When TiSi3O8 (space group P-4m2) is calculated with PBEsol, the volume is 18.8 Å³ per atom.

When RuNiAl4 (space group R-3m) is calculated with PBE, the volume is 16.2 Å³ per atom.

We ran PET-OMat-S (machine-learned potential) on rock salt LuSe and found that its volume is 22.4 Å³ per atom. Experiment gives LuSe (Fm-3m) a volume of 21.67 Å³/atom (diffraction).

We ran PBE on Sr2PbTi3O9 (space group P4/mmm) (at 8 GPa) and found that its volume is 11.8 Å³ per atom.

We ran SevenNet-l3i5 (machine-learned potential) on HfVO4 (space group P2_1/c) and found that its volume is 11.5 Å³ per atom.

We ran PBEsol on BaNi2GeAs (space group C2/m) (C2/m order with 44% unlike pairs) and found that its volume is 19.6 Å³ per atom.

When ordered AlTe0.5Se0.25S0.25 (space group P3m1) (at 8 GPa) is calculated with r2SCAN+D4, the volume is 23.1 Å³ per atom.

When BaAl4 (space group I4/mmm) (+3% biaxial strain in the (001) plane) is calculated with r2SCAN+D3(BJ), the volume is 24.3 Å³ per atom.